{"compound": "CdHgZn2Se4", "space_group": "#156", "system": "periodic 1/1 multilayer", "method": "DFT-PBE", "highest zone-centre vibration of the computed cell [cm⁻¹]": 216.6}
{"compound": "Ge2STe", "space_group": "#8", "method": "DFT (LDA)", "remark": "doubtful", "hole mass (harmonic mean over directions) [m_e]": 0.070}
{"compound": "TaNbN2", "space_group": "#187", "method": "DFT (LDA)", "volume [Å³/atom]": 10}
{"compound": "orthorhombic PdGe", "method": "r2SCAN+rVV10", "density of states within about 0.4 eV of the Fermi level [states/eV per atom]": 0.269}
{"compound": "A15 Nb3Ga", "method": "DFT-PBEsol", "lattice constant a [Å]": 5.119, "density [g/cm³]": 8.626, "mean distance to the nearest neighbour [Å]": 2.635, "mean distance from Ga to its 12 nearest neighbours [Å]": 2.862, "measured": "a = 5.171 Å (experimental column of Table I)"}
{"compound": "MgZnO2", "space_group": "P3m1", "method": "DFT-PBEsol", "formation energy [eV/atom]": -2.1}
{"compound": "RbLiSe", "space_group": "#129", "method": "SCAN", "computed band gap [eV]": 2.9}
{"compound": "BaSrMg4Bi4", "space_group": "#164", "system": "periodic 1/1 multilayer", "method": "DFT-PBE", "density [g/cm³]": 5.684, "mean distance to the nearest neighbour [Å]": 3.089, "lattice constant a [Å]": 4.886, "lattice constant c [Å]": 16.36, "mean distance from Ba to its 6 nearest neighbours [Å]": 3.591, "mean distance from Sr to its 6 nearest neighbours [Å]": 3.468}
{"compound": "FeI2", "system": "nanosheet", "method": "PET-OMat-S (machine-learned potential)", "remark": "doubtful: it includes the strain energy of another functional's geometry", "formation energy [eV/atom]": -0.2}
{"compound": "PbHgTe2", "system": "nanosheet, parallel-stacked bilayer, Te on top of Hg", "method": "r2SCAN+D3(BJ)", "binding energy of the two layers [J/m²]": 0.253}
{"compound": "TiNbC", "space_group": "P3m1", "method": "PET-OMat-S (machine-learned potential)", "volume [Å³/atom]": 14}
{"compound": "InGaAl2N4", "space_group": "#6", "system": "periodic 2/2 multilayer", "method": "DFT-PBEsol", "electron effective mass [m_e]": 0.21}
{"compound": "HfTiGe2", "space_group": "Pmma", "method": "DFT-PBEsol", "density [g/cm³]": 9.092, "mean distance to the nearest neighbour [Å]": 2.681, "lattice constant a [Å]": 7.568, "lattice constant b [Å]": 3.793, "lattice constant c [Å]": 4.729, "mean distance from Hf to its 12 nearest neighbours [Å]": 2.914}
{"compound": "GaSe", "system": "nanosheet, 180°-twisted bilayer with Se in the hollow position", "method": "hybrid DFT (HSE06)", "ionization potential [eV]": 5.9}
{"compound": "Li4BaNaSi2", "space_group": "P21/m", "system": "2 + 2 superlattice", "method": "PET-MAD-S 1.6 (machine-learned potential)", "remark": "doubtful: it relaxed to a cell whose proportions differ from the given one's by over 8%", "formation energy [eV/atom]": -0.2}
{"compound": "CuAgPdSn", "space_group": "#6", "system": "periodic 1/1 multilayer", "method": "DFT (LDA)", "density of states within about 0.4 eV of the Fermi level [states/eV per atom]": 0.353}
{"compound": "TiNiCo2Si2", "space_group": "P21/c", "system": "2 + 2 superlattice", "method": "PET-OMat-S (machine-learned potential)", "shear modulus (Hill average) [GPa]": 61.95, "Young's modulus (Hill average) [GPa]": 167.1, "Poisson's ratio (Hill average)": 0.348, "longitudinal speed of sound in a polycrystal [km/s]": 6.462, "transverse speed of sound in a polycrystal [km/s]": 3.118, "elastic Debye temperature [K]": 453.4}
{"compound": "PtClBr", "system": "nanosheet, 2L, parallel orientation, Br eclipsing Br", "method": "PW91", "density of states within about 0.2 eV of the Fermi level [states/eV per atom]": 1.859}
{"compound": "HfZr2MoC2N2", "space_group": "#8", "system": "periodic 1/1 multilayer", "method": "DFT-PBEsol", "volume [Å³/atom]": 12}
{"compound": "LiCdB2", "space_group": "#187", "system": "periodic 1/1 multilayer", "method": "DFT (r2SCAN)", "density of states within about 0.4 eV of the Fermi level [states/eV per atom]": 0.220}
{"compound": "NbNBr", "system": "nanosheet", "method": "DFT (LDA)", "remark": "doubtful", "work function [eV]": 5.2}
{"compound": "AlInN2", "space_group": "#8", "method": "PET-OMat-S (machine-learned potential)", "volume [Å³/atom]": 13}
{"compound": "LaAg2", "space_group": "#191", "method": "DFT (r2SCAN)", "volume [Å³/atom]": 25}
{"compound": "SnPbSi2CGe3", "space_group": "#25", "system": "periodic 1/1 multilayer", "method": "MACE-MPA-0 (machine-learned potential)", "shear modulus (Hill average) [GPa]": 10.12, "Young's modulus (Hill average) [GPa]": 28.29, "highest zone-centre vibration of the computed cell [cm⁻¹]": 579.7, "Poisson's ratio (Hill average)": 0.398, "longitudinal speed of sound in a polycrystal [km/s]": 3.228, "transverse speed of sound in a polycrystal [km/s]": 1.329}